DFT results

Q: What does DFT (PBEsol) give for a neutral Ru vacancy (next to 4 Nb and 8 Ru) in TiNbRu6 (space group P4/mmm) (periodic cell with 32 atoms)?
A: The electronic DOS in a window of about ±0.4 eV centered on the Fermi energy is 1.160 states/eV per atom.

Task: estimate the DFT (PBEsol) result for a Ta-on-Y substitution in 2H delafossite YCuO2 (25% Ta substitution) (remark: doubtful).
Answer: total spin moment per cell 0.469 μ_B and maximum spin magnetic moment on a single atom 0.195 μ_B

Task: estimate the MS1 result for the (100) surface of PdAu (space group Pmma) (4.7 Å film).
Answer: electronic DOS in a window of about ±0.2 eV centered on the Fermi energy 0.911 states/eV per atom

When MgTb (Pm-3m) is measured, the volume is 26.96 Å³/atom (diffraction).
Q: What does DFT (r2SCAN) give for CsCl-type MgTb?
A: The volume per atom is 27 A^3/atom.

Q: What does hybrid DFT (HSE06) give for the (110) face of TaRu3Al2 (space group P4/mmm) (8.7 Å thick film)?
A: The electron work function is 4.6 eV.

Task: estimate the MACE-MPA-0 (machine-learned potential) result for AlInBi4Se8 (space group P2/m).
Answer: volume per atom 28 A^3/atom

Q: What does RS-DDH give for a neutral F vacancy in HCuOF (space group P21/c) (32-atom cell)?
A: The calculated largest energy gap near the Fermi level is 1.992 eV, the calculated electronic gap between occupied and empty levels is 1.992 eV, the total spin moment per cell is 1 μ_B and the maximum spin magnetic moment on a single atom is 0.779 μ_B.

Q: What does DFT (PBEsol) give for the (001) face of FeSeS (space group P2_13) (5.5 Å thick film)?
A: The surface energy is 1.2 J/m2.

Q: What does OFR2 give for Sc2Ag2Al (space group Cmmm)?
A: The electronic DOS in a window of about ±0.2 eV centered on the Fermi energy is 0.804 states/eV per atom.

Task: estimate the hybrid DFT (HSE06) result for In substituting for Zn in ZnTiNb2O8 (space group P2) (1 in 4).
Answer: calculated largest energy gap near the Fermi level 3.884 eV, calculated electronic gap between occupied and empty levels 0.000 eV, total spin moment per cell 1 μ_B and maximum spin magnetic moment on a single atom 0.138 μ_B

Task: estimate the DFT (r2SCAN) result for Sc substituting for Sr (site 1 of 2) in Sr6S5Se (space group C2/m) (1 in 24) (remark: doubtful).
Answer: substitution energy 1.7 eV

Task: estimate the HSEsol result for Y2PtTe (space group R3m).
Answer: calculated energy gap 0.0 eV

Task: estimate the r²SCAN+rVV10 result for the (010) face of NbRu2NiAl2 (space group Amm2) (8.4 Å thick film).
Answer: electronic DOS in a window of about ±0.2 eV centered on the Fermi energy 0.565 states/eV per atom

Q: What does BLYP give for an Au-on-Pt substitution (8-fold site) in Y2HfPt3Si4 (space group P-4m2) (1-in-9 replacement) (remark: doubtful: it includes the strain energy of another functional's geometry)?
A: The substitution energy is 1.3 eV.

Task: estimate the vdW-DF result for Zn5Se3Te2 (space group R3m).
Answer: hole effective mass (harmonic mean over directions) 0.258 mₑ

Task: estimate the DFT (PBEsol) result for the (100) surface of V4Ru4Ni5 (space group I4/m) (4.6 Å film).
Answer: calculated energy gap 0.0 eV

Q: What does DFT (r2SCAN) give for the (010) face of HfPtSi2 (space group Pmn2_1) (11.4 Å thick film) (remark: doubtful)?
A: The electronic DOS in a window of about ±0.2 eV centered on the Fermi energy is 0.291 states/eV per atom.

Task: estimate the MACE-MPA-0 (machine-learned potential) result for a neutral N vacancy (next to 2 Al and 2 Ga) in GaAl2N3 (space group I-4m2) (vs. pure elements, 54 atoms/cell).
Answer: E_f 4.1 eV

Q: What does HISS+SOC give for a (010)-oriented film of IrRh2In3 (roughly 13 Å in thickness, corresponding to a {110} face of the cubic parent)?
A: The electron work function is 4.7 eV.

Task: estimate the LAK result for a Te-on-Se substitution in Pd3Tl2Se2 (space group R-3m) (1-in-8 replacement) (remark: doubtful: it includes the strain energy of another functional's geometry).
Answer: substitution energy 0.2 eV

Q: What does DFT (PBEsol) give for a neutral B interstitial in Ca4Cu (space group P-1) (30-atom cell)?
A: The electronic DOS in a window of about ±0.4 eV centered on the Fermi energy is 1.007 states/eV per atom.

Task: estimate the PET-OMat-S (machine-learned potential) result for the (010) face of Ba3Ag4Sn2 (space group C2/m) (9.6 Å thick film).
Answer: surface energy 0.5 J/m2

Task: estimate the vdW-DF-C09 result for a Ga-on-Si substitution (site 2 of 2) in Pd2Si (dipalladium silicide) (space group P31m) (1-in-9 replacement).
Answer: electronic DOS in a window of about ±0.4 eV centered on the Fermi energy 0.256 states/eV per atom

Q: What does SevenNet-l3i5 (machine-learned potential) give for SrRuO3 (monostrontium ruthenate) (space group P6_3/mmc)?
A: The ΔEf is -1.7 eV/atom.